Computed values

[DFT-r2SCAN] O4SiZn2 [I-42d], Se at the Si position, sublattice concentration 1/6: lattice constant a = 7.037 Å, lattice constant c = 6.552 Å, mean distance from the doped site to its 4 nearest neighbours = 1.906 Å, change in volume per atom = 2.422 %
[DFT-r2SCAN] Ag2HgS4Si [Pmn21], Sb at the Hg position, sublattice concentration 1/4: lattice constant a = 7.979 Å, lattice constant b = 6.857 Å, lattice constant c = 6.622 Å, mean distance from the doped site to its 4 nearest neighbours = 2.820 Å, change in volume per atom = 1.177 %
[DFT-r2SCAN] D022 Al3Ti, As at the Al position (site 1 of 2), sublattice concentration 1/27: lattice constant a = 3.811 Å, lattice constant c = 8.612 Å, mean distance from the doped site to its 12 nearest neighbours = 2.820 Å, change in volume per atom = -0.105 %
[DFT-r2SCAN] cubic BaSnO3 [Pm-3m], Si substituting for Sn, 1 in 8: lattice constant a = 4.090 Å, mean distance from the doped site to its 6 nearest neighbours = 1.885 Å, change in volume per atom = -2.956 %
[DFT-r2SCAN] InTe-II, S at the Te position, sublattice concentration 1/16: lattice constant a = 6.199 Å, mean distance from the doped site to its 6 nearest neighbours = 2.947 Å, change in volume per atom = -1.510 %
[DFT-r2SCAN] Ir-Al compound IrAl3 [P63/mmc], Ga at the Al position (11-fold site), Ga doping level: 1.85%: lattice constant a = 4.271 Å, lattice constant c = 7.745 Å, mean distance from the doped site to its 11 nearest neighbours = 2.757 Å, change in volume per atom = 0.039 %
[DFT-r2SCAN] wurtzite-stannite Cu2S4SiZn, Se at the S position (site 1 of 3), sublattice concentration 1/16: lattice constant a = 7.329 Å, lattice constant b = 6.442 Å, lattice constant c = 6.135 Å, mean distance from the doped site to its 4 nearest neighbours = 2.383 Å, change in volume per atom = 1.060 %
[DFT-PBEsol] AsHgSb [P3m1]: lattice constant a = 3.961 Å, lattice constant c = 5.515 Å
[DFT-r2SCAN] CaZn2 [P63/mmc], Al substituting for Zn (6-fold site), 1 in 24: lattice constant a = 5.558 Å, lattice constant c = 8.769 Å, mean distance from the doped site to its 6 nearest neighbours = 2.729 Å, change in volume per atom = 0.347 %
[DFT-PBEsol] iron tin carbide (Fe3SnC) [Pm-3m], As at the Sn position, sublattice concentration 1/8: lattice constant a = 3.771 Å, mean distance from the doped site to its 12 nearest neighbours = 2.596 Å, change in volume per atom = -0.900 %
[DFT-r2SCAN] CN3Zr4 [P-1]: lattice constant a = 3.266 Å, lattice constant b = 7.299 Å, lattice constant c = 8.642 Å
[DFT-r2SCAN] tantalum vanadium oxide (TaVO5) [Pnma]: lattice constant a = 11.89 Å, lattice constant b = 5.550 Å, lattice constant c = 6.974 Å; vs experimental value: a = 11.86, b = 5.516, c = 6.928 Å (diffraction, on the paper's own axes)
[DFT-r2SCAN] Zr-Mn-Ga-Sn compound ZrMn6GaSn5 [P-6m2]: lattice constant a = 5.551 Å, lattice constant c = 8.972 Å
[DFT-HSE06] Sr2SnO4 [P42/ncm], Ir substituting for Sn, 1 in 4: lattice constant a = 5.733 Å, lattice constant c = 12.43 Å, mean distance from the doped site to its 6 nearest neighbours = 2.011 Å, change in volume per atom = -1.627 %
[DFT-r2SCAN] ordered Sn0.375Ge0.625Se0.25Te0.75 [Cm]: lattice constant a = 7.859 Å, lattice constant b = 4.238 Å, lattice constant c = 27.79 Å
[DFT-r2SCAN] Ga16As11SeSb4 [P1]: lattice constant a = 10.06 Å, lattice constant b = 10.06 Å, lattice constant c = 10.07 Å
[DFT-r2SCAN] L12 MnPt3 [Pm-3m], Al substituting for Mn, 1 in 8: lattice constant a = 3.906 Å, mean distance from the doped site to its 12 nearest neighbours = 2.752 Å, change in volume per atom = -0.126 %
[DFT-r2SCAN] Rh4Ni [I4/m]: lattice constant a = 5.926 Å, lattice constant c = 3.741 Å, density = 11.89 g/cm³, mean distance to the nearest neighbour = 2.631 Å, shortest distance between two atoms = 2.628 Å
[DFT-r2SCAN] beta-NOTa [P21/c]: lattice constant a = 4.973 Å, lattice constant b = 5.034 Å, lattice constant c = 5.187 Å; vs experimental value: a = 4.967, b = 5.035, c = 5.183 Å (baddeleyite (monoclinic), 300 K, powder XRD, on the paper's own axes)
[DFT-r2SCAN] NbS2, sheet: lattice constant a = 3.394 Å, height between the outermost atoms = 3.039 Å
[DFT-PBEsol] strontium scandium bismuth oxide (Sr2ScBiO6) [R-3]: lattice constant a = 5.829 Å, lattice constant c = 14.05 Å, density = 6.329 g/cm³, mean distance to the nearest neighbour = 2.169 Å, mean distance from Sr to its 3 nearest neighbours = 2.503 Å
[DFT-PBEsol] Mg-Pt-Ga compound Mg4Pt2Ga3, (100) film, slab thickness of about 14 Å, surface indexed in the ordered cell: lattice constant a = 4.249 Å, lattice constant b = 5.513 Å, mean distance to the nearest neighbour = 2.629 Å, height between the outermost atoms = 12.18 Å
[DFT-PBEsol] platinum indium fluoride (PtInF6) [P-1]: lattice constant a = 5.225 Å, lattice constant b = 5.241 Å, lattice constant c = 5.627 Å
[DFT-PBEsol] lithium niobium oxide (LiNb3O8) [Cmcm], Pt at the Li position, sublattice concentration 1/4: lattice constant a = 3.826 Å, lattice constant b = 20.72 Å, lattice constant c = 8.690 Å, mean distance from the doped site to its 3 nearest neighbours = 1.962 Å, change in volume per atom = -0.656 %
[DFT-r2SCAN] tin platinum germanide (SnPtGe) [F-43m], Al at the Ge position, sublattice concentration 1/8: lattice constant a = 6.252 Å, mean distance from the doped site to its 4 nearest neighbours = 2.677 Å, change in volume per atom = -0.638 %
[DFT-r2SCAN] Ge7SSe3Te3 [Cm], Sb substituting for Ge (site 2 of 7), 1 in 28: lattice constant a = 7.755 Å, lattice constant b = 4.047 Å, lattice constant c = 23.12 Å, mean distance from the doped site to its 6 nearest neighbours = 3.068 Å, change in volume per atom = 0.897 %
[DFT-r2SCAN] tantalum tungsten vanadium carbide (TaWV2C4) [P2/m], Mo at the W position, sublattice concentration 1/4: lattice constant a = 5.228 Å, lattice constant b = 3.047 Å, lattice constant c = 5.260 Å, mean distance from the doped site to its 6 nearest neighbours = 2.191 Å, change in volume per atom = 0.043 %
[DFT-r2SCAN] delafossite PdCoO2 [R-3m], Ru substituting for Pd, 1 in 7: lattice constant a = 2.825 Å, lattice constant c = 17.78 Å, mean distance from the doped site to its 2 nearest neighbours = 1.972 Å, change in volume per atom = 0.135 %
[DFT-r2SCAN] A-type Y2O3 [P-3m1], Mn substituting for Y, 1 in 12: lattice constant a = 3.642 Å, lattice constant c = 5.870 Å, mean distance from the doped site to its 7 nearest neighbours = 2.429 Å, change in volume per atom = -0.417 %
[DFT-r2SCAN] Hf4ZrTiN6 [P3]: lattice constant a = 5.405 Å, lattice constant c = 5.396 Å
[DFT-r2SCAN] silver aluminum telluride (AgAlTe2) [I-42d], Li at the Al position, sublattice concentration 1/8: lattice constant a = 6.306 Å, lattice constant c = 12.36 Å, mean distance from the doped site to its 4 nearest neighbours = 2.707 Å, change in volume per atom = -0.097 %
[DFT-r2SCAN] Ta-Pd compound Ta2Pd [Fmmm]: lattice constant a = 3.630 Å, lattice constant b = 4.295 Å, lattice constant c = 12.88 Å